## PbHfO3 in No. 148
PBEsol results
mean electronic relative permittivity: 5.056
long-wavelength refractive index (mean over directions): 2.249

## B19 TiAu in No. 51, +1.5% biaxial strain in the (001) plane, other dimensions held
rVV10 results
density of states within about 0.2 eV of the Fermi level: 0.975 states/eV per atom
mean Fermi velocity: 2.859 10⁵ m/s
spin polarisation near the Fermi level: 21.55 %
largest spin moment on one atom: 0.706 μB
energy relative to the unstrained cell: 6.216 meV/atom
mean in-plane stress, positive in tension: 3.959 GPa
expt.: unstrained TiAu (orthorhombic Pmma): ordered moment = 0.15 μB (for Ti, neutron diffraction)

## ZnP2Te in No. 160
vdW-DF2 results
remark: doubtful: it relaxed to a cell whose proportions differ from the given one's by over 8%
density of states within about 0.2 eV of the Fermi level: 0.504 states/eV per atom
mean Fermi velocity: 3.225 10⁵ m/s

## Ta2Nb3HfC6 in No. 156, on the lattice of Ta2Nb3VC6
HSE06 results
theoretical band gap: 0.00 eV

## Ag4CaP2 in R-3m
LDA results
formation energy: -0.29 eV/atom

## Mo2CoB2 in No. 71
PET-OMAD-S (machine-learned potential) results
volume: 10.0 Å³/atom

## Sc3RuAg2 in No. 123, +2% uniaxial strain along [001]
PET-OMat-S (machine-learned potential) results
volume: 19.2 Å³/atom

## CuPt-ordered InAlP2 in No. 160, -1% uniaxial strain along [0001]
PBEsol0 results
theoretical smallest direct gap: 3.079 eV
expt.: Al0.5In0.5P (alloy, F-43m): smallest direct gap = 2.69 eV (film, 5 K)

## SrCO3 in R3m
r2SCAN results
hole mass (harmonic mean over directions): 1.870 m_e

## K2LiInCl6 in P-3m1
r2SCAN results
density: 2.580 g/cm³
mean distance to the nearest neighbour: 2.710 Å
lattice constant a: 7.041 Å
lattice constant c: 6.187 Å
mean distance from K to its 12 nearest neighbours: 3.621 Å

## CaMgBiCl in No. 166
HSE06+D3 results
lowest optical phonon at the zone centre (negative if imaginary): 49.30 cm⁻¹

## Ba2AuTlO4 in P4/mmm
HSE06 results
remark: doubtful: it includes the strain energy of another functional's geometry
formation energy: -1.58 eV/atom

## Na2HgSe2 in I4/mmm, +1.6% biaxial strain in the (001) plane, other dimensions held
GW (G0W0 from r²SCAN) results
theoretical band gap: 2.85 eV

## Na2BrCl in No. 129, 4 + 4 superlattice
r2SCAN results
mean lattice thermal conductivity at 300 K: 2.136 W/(m K)
lattice thermal conductivity across the c axis at 300 K: 2.366 W/(m K)
lattice thermal conductivity along the c axis at 300 K: 1.677 W/(m K)
mean lattice thermal conductivity at 300 K with a single isotope of each element: 2.148 W/(m K)

## Hf2CN4 in No. 164
PBEsol results
elastic Debye temperature: 291.1 K

## MgZnSe2 in No. 156
PET-OMAD-S (machine-learned potential) results
formation energy: -0.92 eV/atom

## HfNi2P2 in P-3m1, on the lattice of TaNi2P2
PBEsol results
phonon-limited resistivity at 300 K: 19.2 μΩ cm

## IrAsS in No. 29
r2SCAN results
volume: 16.4 Å³/atom

## GaAl2PAs2 in No. 156, +1.2% biaxial strain in the (0001) plane
PBEsol on HSE06 bands with spin–orbit coupling results
electron mobility at 300 K (mean over directions): 325.0 cm²/(V s)
electron mobility at 300 K (in the strained plane, on average): 353.4 cm²/(V s)
electron mobility at 300 K (normal to the strained plane): 268.2 cm²/(V s)
hole mobility at 300 K (mean over directions): 232.2 cm²/(V s)
hole mobility at 300 K (in the strained plane, on average): 298.6 cm²/(V s)
hole mobility at 300 K (normal to the strained plane): 99.30 cm²/(V s)

## TaTi2InB in P4/mmm
PBEsol results
density of states within about 0.2 eV of the Fermi level: 0.692 states/eV per atom
shear modulus (Hill average): 88.34 GPa
Young's modulus (Hill average): 222.4 GPa
elastic constant C11: 301.6 GPa
elastic constant C12: 67.15 GPa
elastic constant C13: 72.79 GPa

## AlPS4 in No. 23
rev-vdW-DF2 results
volume: 24.3 Å³/atom
expt.: AlPS4 (P222): volume = 23.99 Å³/atom (diffraction)

## Hf3S5Te in No. 157
LDA results
hole mass (harmonic mean over directions): 0.364 m_e

## chalcopyrite AgAlS2, -2% uniaxial strain along [001]
r2SCAN results
lowest optical phonon at the zone centre (negative if imaginary): 36.07 cm⁻¹
mean electronic relative permittivity: 5.273
long-wavelength refractive index (mean over directions): 2.296
birefringence (extraordinary less ordinary index): -0.093
expt.: unstrained AgAlS2 (chalcopyrite, I-42d): refractive index = 2.3

## Mg2Ga3 in No. 166
PBEsol results
formation energy: -0.09 eV/atom